Computed values

Task: estimate the DFT (r2SCAN) result for B4P3Sb [I-42m].
Answer: volume 13.0 A^3/atom

Task: estimate the DFT (r2SCAN) result for ZnMg5O6 [P-4m2].
Answer: volume 14.4 A^3/atom

Task: estimate the hybrid DFT (HSE06) result for SnGaMg2Sr2 [P2_1/m].
Answer: volume 29.4 A^3/atom

Q: What does MACE-MPA-0 (machine-learned potential) give for In4Ni3 [C2/m]?
A: The volume is 18.5 A^3/atom.

Task: estimate the DFT (r2SCAN) result for Zn2Si2Bi3P [P1].
Answer: volume 27.1 A^3/atom

Task: estimate the MACE-MPA-0 (machine-learned potential) result for InMnNb2 [P4/mmm].
Answer: volume 17.5 A^3/atom

Q: What does DFT (r2SCAN) give for Mo4ZrHfO16 [Pm]?
A: The volume is 18.0 A^3/atom.

Q: What does DFT-PBEsol give for Cu2PdAgHf2 [I4/mmm]?
A: The volume is 16.0 A^3/atom.

Q: What does DFT (r2SCAN) give for GaYIn [P-62m]?
A: The volume is 22.9 A^3/atom.

Task: estimate the PET-OMat-S (machine-learned potential) result for CrW6Mo2 [Immm].
Answer: volume 15.6 A^3/atom

Task: estimate the DFT (r2SCAN) result for MoNi5 [Cmmm].
Answer: volume 11.2 A^3/atom

Q: What does hybrid DFT (HSE06) give for AuSrO2 [R-3m]?
A: The volume is 20.0 A^3/atom.

Task: estimate the EAM (force field) result for Co2PtNi3 [R-3m].
Answer: volume 11.3 A^3/atom

Q: What does MACE-MPA-0 (machine-learned potential) give for Y2LuScO6 [P21/c]?
A: The volume is 13.1 A^3/atom.

Q: What does rVV10 give for HgPtCl6 [C2/m]?
A: The volume is 24.9 A^3/atom.

Experimentally, GaS (P63/mmc) has a volume of 21.57 Å³/atom (diffraction).
Q: What does MACE-MPA-0+D3(BJ) (machine-learned potential) give for GaS [C2/m]?
A: The volume is 22.1 A^3/atom.

Q: What does PET-MAD-S 1.6 (machine-learned potential) give for Pd6Ba2SiAs [R-3m]?
A: The volume is 21.4 A^3/atom.

Q: What does hybrid DFT (HSE06) give for Rb4Al5In [Imm2]?
A: The volume is 33.4 A^3/atom.

Task: estimate the optPBE-vdW result for Hf3TiSe8 [P-3m1].
Answer: volume 25.5 A^3/atom

Q: What does CAM-B3LYP give for AlGaAg2O4 [I-4]?
A: The volume is 13.2 A^3/atom.

Q: What does DFT-PBEsol give for Ti5As2S [Pbam]?
A: The volume is 15.2 A^3/atom.

Q: What does DFT-PBEsol give for Co4Pd5PtNi2 [P1]?
A: The volume is 12.8 A^3/atom.

Q: What does DFT-PBEsol give for Sr4TeSeH4 [P2/m] (remark: doubtful: it relaxed to a cell whose proportions differ from the given one's by over 8%)?
A: The volume is 20.7 A^3/atom.

Q: What does MACE-MPA-0 (machine-learned potential) give for Fe2Si [P-3m1]?
A: The volume is 11.0 A^3/atom.

Task: estimate the hybrid DFT (HSE06) result for In2PbO4 [Fd-3m].
Answer: volume 15.2 A^3/atom

Q: What does PET-OMat-S (machine-learned potential) give for Ni2PdCoFe4 [I4mm]?
A: The volume is 11.9 A^3/atom.

Measurements on K4ZnAs2 (R-3m) find a volume of 36.67 Å³/atom (293 K, diffraction).
Task: estimate the DFT-PBEsol result for K4ZnAs2 [R-3m].
Answer: volume 35.6 A^3/atom

Q: What does DFT (r2SCAN) give for Al3GaInP5 [R3m]?
A: The volume is 21.4 A^3/atom.

In experiments on MnAgO4 (P21/c), the volume is 13.95 Å³/atom (diffraction).
Task: estimate the DFT-PBEsol result for MnAgO4 [P2_1/c].
Answer: volume 13.4 A^3/atom

Task: estimate the r²SCAN+rVV10 result for Ru2PtNiAl4 [P4/mmm].
Answer: volume 13.1 A^3/atom

Task: estimate the DFT (r2SCAN) result for Sb2GeO5 [Cmc2_1].
Answer: volume 14.2 A^3/atom

Task: estimate the SevenNet-0 (machine-learned potential) result for Co8Si [I4/mmm].
Answer: volume 10.8 A^3/atom